First-principles data

Ba$_{2}$Rh (space group Fm$\bar{3}$m) by PBEsol => density of states within about 0.2 eV of the Fermi level 0.796 states/eV per atom, mean Fermi velocity 4.032 10⁵ m/s
NbGeAs (space group P4/nmm) by HSE06 (remark: doubtful: it includes the strain energy of another functional's geometry) => energy of formation -0.57 eV per atom
HgGa$_{4}$P$_{4}$Se (space group R3m), +1.5% (0001) biaxial strain by HSE06 => calculated band gap 1.60 eV
Ta$_{3}$Cr (space group P4/mmm), -2% (100) biaxial strain by PET-OMat-S (machine-learned potential) => volume 16.4 Å³ per atom
B2 CoFe, -1.2% (110) biaxial strain by r²SCAN => volume 11.2 Å³ per atom [lab value: unstrained CoFe (Pm-3m): volume = 11.66 Å³/atom (diffraction)]
delta-AuSn (space group P6$_{3}$/mmc) by r²SCAN => lowest optical phonon at the zone centre (negative if imaginary) 48.96 cm⁻¹, resistivity from phonons at 300 K (in the basal plane) 10.76 μΩ cm, resistivity from phonons at 300 K (along c) 14.83 μΩ cm, electron-phonon coupling constant λ 0.540, electrons' mean free path at 300 K 9.787 nm [lab value: resistivity = 10 μΩ cm (nickel arsenide structure, 298 K, approximate)]
NaAlHfO$_{4}$ (space group I$\bar{4}$), same cell size and shape as NaAlVO$_{4}$ by MACE-MPA-0 (machine-learned potential) => lowest optical phonon at the zone centre (negative if imaginary) 134.8 cm⁻¹
Zr$_{2}$GeC (space group R$\bar{3}$m) by HSE06 => calculated band gap 0.00 eV
CsPbIrH$_{6}$ (space group P3m1) by r²SCAN (remark: without LO-TO splitting) => top optical phonon 2068 cm⁻¹
CaAgIn (space group I4/mmm) by HSE06 (remark: doubtful: it includes the strain energy of another functional's geometry) => energy of formation -0.36 eV per atom
BeZn$_{5}$S$_{3}$Te$_{3}$ (space group P3m1) by PBEsol => volume 22.5 Å³ per atom
Zn$_{5}$Cu$_{4}$ (space group I4/mmm), P = 4 GPa by r²SCAN => volume 12.3 Å³ per atom
Ti3Rh (space group Pm-3m) by rSCAN => volume 15.9 Å³ per atom
wurtzite BeS (space group P63mc), at 16 GPa by LDA => volume 12.3 Å³ per atom
BaAu3Si (space group I4mm) by PBEsol => volume 21.8 Å³ per atom
B20 RuGe (space group P213) by HSE12s => calculated band gap 0.61 eV [lab value: band gap = 0.15 eV (B20 cubic, ceramic, electrical resistivity)]
Ga$_{4}$BP$_{5}$ (space group I$\bar{4}$m2) by HSEsol => calculated band gap 1.34 eV
FePb (space group P6/mmm) by r²SCAN => volume 20.6 Å³ per atom
Mg2SSe (space group I-42d), -1% biaxial strain in the (001) plane by PBEsol => energy relative to the unstrained cell 0.699 meV/atom, mean in-plane stress, positive in tension -0.460 GPa
NiZrF$_{6}$ (space group R$\bar{3}$) by PBEsol+U => net moment 0.25 μB per atom
CuC$_{2}$N$_{3}$ (space group Cmcm), -1% (001) biaxial strain by HSE06+D3 => lattice constant a 3.542 Å, lattice constant b 6.157 Å, density 2.519 g/cm³, mean distance to the nearest neighbour 1.290 Å, shortest distance from N to its first shell of neighbours 1.163 Å, longest distance from N to its first shell of neighbours 1.280 Å [lab value: CuC2N3 (Cmcm): a = 3.563, b = 6.111, c = 15.259 Å (293 K, powder X-ray diffraction, on the paper's own axes)]
LaTaNbRu$_{3}$ (space group I4/mmm) by HSE06 => energy of formation -0.44 eV per atom
ordered W$_{0.75}$Mo$_{0.25}$Ta$_{2}$ (space group Immm) by PBEsol => density of states within about 0.4 eV of the Fermi level 0.941 states/eV per atom, shear modulus (Hill average) 72.98 GPa, Young's modulus (Hill average) 198.7 GPa, highest zone-centre vibration of the computed cell 215.8 cm⁻¹, energy of mixing from WMo3 and WTa3 in the Fm-3m structure -41.74 meV/atom, Poisson's ratio (Hill average) 0.361
ZrSn2S2Se4 (space group P-3m1) by rVV10 => volume 25.5 Å³ per atom
anatase-type ZrO$_{2}$, P = 8 GPa by DD-RSH-CAM => calculated smallest direct gap 7.271 eV [lab value: ZrO2 (monoclinic, P21/c) at ambient pressure: smallest direct gap = 5.3 eV (electron energy loss spectroscopy)]
Ti2VSi3 (space group Amm2) by r²SCAN => lattice constant a 3.561 Å, lattice constant b 3.745 Å, lattice constant c 12.46 Å, density 4.614 g/cm³, mean distance to the nearest neighbour 2.589 Å, shortest distance from Ti to its first shell of neighbours 2.584 Å
Bi$_{2}$AsSeS (space group C2/m) by r2SCAN+D4 (remark: doubtful: it includes the strain energy of another functional's geometry) => energy of formation -0.30 eV per atom
IrCuAl$_{2}$ (space group Fm$\bar{3}$m) by optB88-vdW => energy of formation -0.63 eV per atom
ordered Ga$_{0.5}$In$_{0.5}$As$_{0.5}$Sb$_{0.5}$ (space group P3m1) by PET-OMat-S (machine-learned potential) => lowest optical phonon at the zone centre (negative if imaginary) 25.19 cm⁻¹
HfW$_{2}$O$_{8}$ (space group P$\bar{3}$m1) by HISS => calculated smallest direct gap 6.141 eV
ordered Ta$_{0.5}$Nb$_{0.5}$C (space group I4$_{1}$/amd) by PET-OMat-S (machine-learned potential) (remark: without LO-TO splitting) => top optical phonon 595 cm⁻¹
AgNCO (space group P2$_{1}$/m) by LDA => volume 13.3 Å³ per atom [lab value: volume = 14.89 Å³/atom (diffraction)]